When a neutral Mg self-interstitial in Mg3InAlO6 (magnesium indium aluminum oxide) (R3m) (cell size N_atoms = 33) is calculated with HSE12s, the calculated maximum bandgap in the neighbourhood of the Fermi energy is 1.902 eV and the calculated ε(lowest unoccupied) − ε(highest occupied) is 1.075 eV.
When a neutral Al vacancy (8-fold site) in NiRh2Al3 intermetallic (P-3m1) (cell size N_atoms = 36) is calculated with GGA-PBEsol, the mean density of states in a window of roughly ±0.4 eV centred on EF is 0.493 states/eV per atom.
When Ti2NiSi2 (titanium nickel silicide) (P4/mbm) is calculated with SCAN (remark: doubtful: it includes the strain energy of another functional's geometry), the ΔHf is -0.8 eV per atom.
When a neutral Mo vacancy (site 2 of 5) in TaNbMo5P7 (P3m1) (42-atom cell) is calculated with r²SCAN, the mean outward relaxation of the nearest neighbours around the defect is -0.063 Å and the maximum host-atom displacement is 0.068 Å.
We ran MACE-MPA-0+D3(BJ) (machine-learned potential) on a substitutional Ga impurity at the Cd site in Cs2CdS2 (cesium cadmium sulfide) (Ibam) (substitution level 1/6) and found that its substitutional energy is -0.3 eV.
When a substitutional Au impurity at the Ni site in BaH2Ni3O10V2 (R-3m) (substitution level 1/6) is calculated with GGA-PBEsol (remark: not the ground state; doubtful: the moment doesn't fit the electron count, so bands are partly filled on this k-mesh), the cell spin magnetic moment is 9.125 μ_B and the highest spin moment of any atom is 1.523 μ_B.
We ran HSE06 on the (001) surface of Ba2PbF6 (Immm) (19.2 Å film) and found that its mean nearest-neighbour distance is 2.587 Å, its film thickness measured between the outermost atomic centers is 17.05 Å and its minimum distance between any two atoms is 2.519 Å.
We ran PBE0 on a neutral Mo vacancy (site 2 of 2) in SrCaMo2O8 (strontium calcium molybdenum oxide) (I-4m2) (cell size N_atoms = 36) and found that its calculated maximum bandgap in the neighbourhood of the Fermi energy is 3.505 eV, its calculated ε(lowest unoccupied) − ε(highest occupied) is 3.505 eV, its cell spin magnetic moment is 6 μ_B and its highest spin moment of any atom is 1.430 μ_B.
When the (101) surface of PtAuSn4 (P4/mmm) (11.4 Å film) is calculated with r²SCAN, the mean nearest-neighbour distance is 2.792 Å, the film thickness measured between the outermost atomic centers is 9.634 Å and the minimum distance between any two atoms is 2.703 Å.
When Hf3ZrO8 (P-42m) is calculated with HSE06, the calculated maximum bandgap in the neighbourhood of the Fermi energy is 6.150 eV and the calculated ε(lowest unoccupied) − ε(highest occupied) is 6.150 eV.
We ran GGA-PBEsol on the (11-20) surface of TiNbAlN (P-6m2) (7.5 Å film) and found that its mean density of states in a window of roughly ±0.2 eV centred on EF is 0.721 states/eV per atom.
We ran r²SCAN on the (101) face of Zr4NbGa3 intermetallic (I4/mcm) (film thickness 11.7 Å) and found that its calculated energy band gap is 0.0 eV.
When a (101) film of LaPd4In2 (about 9 Å thick (on the ordered crystal's own axes), with Sn for the outermost In) is calculated with N12, the E_vac − EF is 4.1 eV.
When HgPbSSe4Sn4Te (Cmmm) is calculated with GGA-PBEsol (remark: doubtful: the cell and its end members may not have kept one structure), the excess enthalpy over a mechanical mixture of Cmmm Pb2Sn4TeSSe4 and Cmmm Hg2Sn4TeSSe4 is 0.414 meV per atom.
We ran r²SCAN on the (10-10) surface of Sc4Zn3Si (R-3m) (6.7 Å film) and found that its surface formation energy is 1.5 J m-2.
When YbNi2Sn intermetallic (Pm-3m) is calculated with r²SCAN (remark: doubtful), the mean atomic volume is 17 Å^3/atom. In the lab, YbNi2Sn (Fm-3m) shows a volume of 16.04 Å³/atom (diffraction).